According to MACE-MPA-0 (machine-learned potential), Zr3TiSb4 in P-3m1 has a transverse speed of sound in a polycrystal of 2.673 km/s and an elastic Debye temperature of 307.7 K.
According to PET-OMat-S (machine-learned potential), TaTi2Si3C6 in P3m1 has a bulk modulus of 178 GPa.
At the HSE level, Ge2Sn2TeSSe2 in Cm (at 2 GPa) shows a computed smallest direct gap of 0.720 eV.
At the GGA-PBEsol level, Ba₂RuFeO₆ in Fm3̄m ([111] axis strained uniaxially by -0.75%) shows a volume of 13 Å³ per atom.
At the MACE-MPA-0 (machine-learned potential) level, Ba₂MnSO₆ in P4/mmm (remark: not the ground state) shows a shear modulus (Hill average) of 73.89 GPa, a Young's modulus (Hill average) of 180.3 GPa, an elastic constant C11 of 195.8 GPa, an elastic constant C12 of 76.27 GPa, an elastic constant C13 of 66.26 GPa and an elastic constant C33 of 163.4 GPa.
According to HSE, a 2D slab of ordered GeSe₀.₇₅Te₀.₂₅ has an electron affinity of 3.2 eV.
At the MACE-MPA-0 (machine-learned potential) level, D022 vanadium trialuminide ((110) in-plane biaxial strain of +1%) shows a volume of 14 Å³ per atom.
At the DFT-LDA level, Hf3Zr3PtSb2 in P-62m shows a density of states within about 0.2 eV of the Fermi level of 0.650 states/eV per atom.
At the vdW-DF-cx level, Ta₃Cr₂Mo₄ in P3̄m1 shows a computed band gap of 0.0 eV.
At the HSE level, orthorhombic magnesium silicon nitride in Pna2₁ ([001] axis strained uniaxially by -0.8%) shows a computed smallest direct gap of 6.096 eV, a hole mass (harmonic mean over directions) of 1.307 m_e, an energy relative to the unstrained cell of 0.661 meV/atom and a uniaxial stress, positive in tension of -2.367 GPa. In experiments on MgSiN2 (Pna21), the smallest direct gap is 6.35 eV (film, optical transmittance).
At the TASK level, CaGa₂SSe₃ in P1 shows a hole mass (harmonic mean over directions) of 1.239 m_e.
At the PBEsol+DMFT level, InMo in P4/nmm shows a largest lasting moment of a d shell in the paramagnet of 0.080 μB, a largest instantaneous moment of a d shell of 1.764 μB and a mass enhancement of the quasiparticles of 1.108.